Compound & Space group & Case & Method & Remark & Result & measured \\
\hline
beryllium copper lead selenide (BeCu$_{2}$PbSe$_{4}$) & Ama2, orthorhombic & - & DFT (r2SCAN) & - & unit cell dimension a 7.945 Å; length of lattice vector b 7.975 Å; length of lattice vector c 11.38 Å; crystal density 6.071 g/cc; mean nearest-neighbour (NN) spacing 2.363 Å; shortest Se–neighbor distance in the first coordination shell 2.267 Å & - \\
NiAs-type NbS & - & P = 2.5 GPa & MS2 & - & V/N 15.5 Å3/atom & NbS (P63/mmc) at ambient pressure: volume 15.42 Å³/atom (diffraction) \\
CmPt$_{2}$ & Fd$\bar{3}$m, cubic & P = 12 GPa & DFT (LDA) & - & V/N 17.1 Å3/atom & - \\
Ru$_{2}$PO$_{5}$ & I4$_{1}$/amd, tetragonal & - & DFT (r2SCAN) & - & V/N 11.4 Å3/atom & - \\
Ag$_{2}$LaSbTe$_{3}$S & Pm, monoclinic & - & r2SCAN+D3(BJ)+SOC & - & ΔE$_{f}$ -0.69 eV per atom & - \\
BaSrFeSbO6 & F-43m & - & SevenNet-0 (machine-learned potential) & - & V/N 13.4 Å3/atom & - \\
InVO4 & I41/a & - & DFT (PBEsol) & - & electron band mass 1.11 m_e & - \\
zirconium titanium chromium nitride (Zr$_{2}$Ti$_{2}$CrN$_{5}$) & Cm, monoclinic & spin-parallel state & hybrid DFT (HSE06) & - & computed E$_{gap}$ 0.00 eV & - \\
ordered Cd$_{0.75}$Zn$_{0.25}$Te & P$\bar{4}$3m, cubic & - & DFT (PBEsol) & - & crystal density 5.822 g/cc; mean nearest-neighbour (NN) spacing 2.708 Å; unit cell dimension a 6.386 Å; mean bond length between the Te site and its 4 nearest neighbours 2.767 Å & - \\
Y-Co-Ir-Ni compound Y$_{2}$CoIr$_{2}$Ni & C2/m, monoclinic & - & DFT (r2SCAN) & - & crystal density 11.52 g/cc; mean nearest-neighbour (NN) spacing 2.690 Å; unit cell dimension a 8.822 Å; length of lattice vector b 5.365 Å; length of lattice vector c 5.045 Å; conventional-cell β 124.9 degrees & - \\
Sc-Mn-Au compound ScMnAu$_{2}$ & P4/mmm, tetragonal & fixed ScMnPt$_{2}$ cell & DFT (LDA) & - & magnetic moment 0.57 μB/atom & - \\
Ag$_{6}$Si$_{2}$O$_{7}$ & P2/c, monoclinic & [010] axis strained uniaxially by -1.5% & DFT (r2SCAN) & - & longest center-to-vertex distance in the Ag coordination polyhedron 2.482 Å; average transverse strain 0.528 % & - \\
C2H4Sb4 & Cc & - & evGW0@r2SCAN & - & computed E$_{gap}$ 1.94 eV & - \\
strontium yttrium sulfide (SrY$_{2}$S$_{4}$) & P2/m, monoclinic & - & PET-OMAD-S (machine-learned potential) & - & incompressibility 50 GPa & - \\
NaVS2 & R3m & -2% uniaxial strain along [11-20] & DFT (r2SCAN) & not the ground state; doubtful: the cells may be in different spin or electronic states, so their differences needn't come from the stated change & average DOS within approximately ±0.2 eV of the Fermi level 0.302 states/eV per atom; average band velocity magnitude at E$_{F}$ 1.716 10⁵ m/s; highest spin magnetic moment among all atomic sites 1.902 Bohr magnetons & - \\
Ba2IrCuCd4 & Amm2 & - & SevenNet-l3i5 (machine-learned potential) & - & V/N 27.0 Å3/atom & - \\
cubic perovskite TlNiF$_{3}$ & - & - & Hartree-Fock & - & magnetic moment 0.00 μB/atom & TlNiF3 (6H, P63/mmc): saturation moment per atom 0.084 μB (77 K) \\
HfWV2Si4 & Pmm2 & - & DFT (PBEsol) & - & V/N 14.4 Å3/atom & - \\
UAsTe & I4/mmm, tetragonal & - & hybrid DFT (HSE06) & doubtful & V/N 25.7 Å3/atom & volume 24.74 Å³/atom (diffraction) \\
calcium manganese antimonide (CaMn$_{2}$Sb$_{2}$) & P$\bar{3}$m1, trigonal & +3% (0001) biaxial strain & DFT (LDA) & not the ground state & average DOS within approximately ±0.2 eV of the Fermi level 1.358 states/eV per atom; spin polarisation near the Fermi level -48.76 %; highest spin magnetic moment among all atomic sites 3.853 Bohr magnetons & CaMn2Sb2 (P-3m1): ordered moment 3.38 μB (for Mn, by neutron diffraction, on a powder, where another study found 2.8 μB) \\
Ca-Cu compound Ca$_{2}$Cu & Pnma, orthorhombic & - & DFT (LDA) & - & ΔE$_{f}$ -0.02 eV per atom & - \\
Cd$_{4}$MnS$_{4}$Se & I$\bar{4}$, tetragonal & ferromagnetic configuration & N12 & - & direction-averaged hole mass m$_{h}$ (harmonic mean) 0.342 m_e; highest spin magnetic moment among all atomic sites 4.192 Bohr magnetons & - \\
Cu3Pt9Al4 & Amm2 & - & DFT (r2SCAN) & - & V/N 14.1 Å3/atom & - \\
Rb$_{4}$NaInLi$_{2}$Te$_{4}$ & I$\bar{4}$2m, tetragonal & - & optB86b-vdW & - & electron band mass 0.41 m_e & - \\
sodium oxide (NaO) & Cmce, orthorhombic & - & DFT (r2SCAN) & - & computed E$_{gap}$ 3.11 eV & - \\
AgCrP$_{2}$S$_{6}$ & P2/c, monoclinic & [001] axis strained uniaxially by +2.4% & LAK & not the ground state & magnetic moment 0.30 μB/atom & - \\
Kr & Fm-3m & at 1.5 GPa & TASK & doubtful & direction-averaged hole mass m$_{h}$ (harmonic mean) 1.922 m_e & - \\
hexagonal ZrO & - & - & DFT (PBEsol) & - & C33 375.6 GPa; C44 141.2 GPa; Poisson's ratio ν$_{H}$ in the Hill approximation 0.258; longitudinal sound velocity v$_{l}$ (polycrystalline) 7.341 km/s; transverse elastic wave velocity in the polycrystal 4.193 km/s; θ$_{D}$ from the mean sound velocity 596.0 K & - \\
platinum iridium germanide (PtIr$_{2}$Ge$_{4}$) & R$\bar{3}$m, rhombohedral & - & DFT (r2SCAN) & - & average DOS within approximately ±0.2 eV of the Fermi level 0.337 states/eV per atom & - \\
wolframite InNbO$_{4}$ & - & [100] axis strained uniaxially by -1.6% & DFT (r2SCAN) & doubtful & direction-averaged hole mass m$_{h}$ (harmonic mean) 2.032 m_e & - \\
Fe-Ag-Ga compound Fe$_{2}$AgGa$_{3}$ & P4/mmm, tetragonal & fixed Fe$_{2}$AgAl$_{3}$ cell & DFT (r2SCAN) & - & average DOS within approximately ±0.2 eV of the Fermi level 0.568 states/eV per atom; spin polarisation near the Fermi level -45.44 %; highest spin magnetic moment among all atomic sites 2.010 Bohr magnetons & - \\
Rh4NiCu5 & P3m1 & -1% biaxial strain in the (0001) plane & hybrid DFT (HSE06) & - & average DOS within approximately ±0.2 eV of the Fermi level 0.415 states/eV per atom; spin polarisation near the Fermi level -9.68 %; highest spin magnetic moment among all atomic sites 1.168 Bohr magnetons & - \\